Computed values

PET-OMAD-S+D3(BJ) (machine-learned potential) predicts that ScY₂GaN₄ (R3̄m, rhombohedral) has a heat of formation of -1.57 eV atom⁻¹.
PBEsol+SOC gives B2 TiRu a heat of formation of -0.76 eV atom⁻¹. Measurements on it find a formation enthalpy of -154 kJ/mol (by calorimetry).
DFT-LDA predicts that rhombohedral silver bismuth diselenide (remark: doubtful: it includes the strain energy of another functional's geometry) has a heat of formation of -0.24 eV atom⁻¹. As measured, AgBiSe2 (P-3m1) has a formation enthalpy of -94.1 kJ/mol, or -0.244 eV/atom (298 K, EMF).
DFT (PBEsol) predicts that TaAgCuAl (P4mm) has a heat of formation of -0.07 eV atom⁻¹.
r2SCAN meta-GGA predicts that wurtzite boron monophosphide has a heat of formation of -0.48 eV atom⁻¹. As measured, BP (F-43m) has a formation enthalpy of -115 kJ/mol (give or take 0.024, from β-rhombohedral boron and white phosphorus, at 298 K, by fluorine combustion calorimetry).
DFT (PBEsol) gives Cd2HgS2Se (I-4m2) a heat of formation of -0.45 eV atom⁻¹.
PET-MAD-S 1.6 (machine-learned potential) gives B₂NP (P4̄m2, tetragonal) a heat of formation of -0.34 eV atom⁻¹.
DFT-LDA gives Ta₂NbN₃ (P6̄m2, hexagonal) (remark: doubtful: it includes the strain energy of another functional's geometry) a heat of formation of -1.57 eV atom⁻¹.
PET-OMat-S (machine-learned potential) predicts that TiWCuNi (F-43m) has a heat of formation of 0.15 eV atom⁻¹.
DFT (PBEsol) gives RuOs3Si4 (Im-3m) a heat of formation of -0.49 eV atom⁻¹.
MS2 predicts that Hf₃TiB₈ (P6/mmm, hexagonal) (remark: doubtful: it includes the strain energy of another functional's geometry) has a heat of formation of -1.02 eV atom⁻¹.
PET-OMAD-S (machine-learned potential) gives MgZn₂Te₃ (I4̄m2, tetragonal) a heat of formation of -0.53 eV atom⁻¹.
WC gives Pb₂SnSe₂Te (I4/mmm, tetragonal) (remark: doubtful: it includes the strain energy of another functional's geometry) a heat of formation of -0.43 eV atom⁻¹.
DFT (PBEsol) gives rock-salt lanthanum monosulphide a heat of formation of -2.25 eV atom⁻¹. In the lab, it shows a formation enthalpy of -109 kcal/mol (298 K).
PET-OMAD-S (machine-learned potential) gives Al₂NP (P4̄m2, tetragonal) a heat of formation of -0.76 eV atom⁻¹.
r2SCAN meta-GGA gives HfNbC₂ (I4₁/amd, tetragonal) a heat of formation of -0.93 eV atom⁻¹.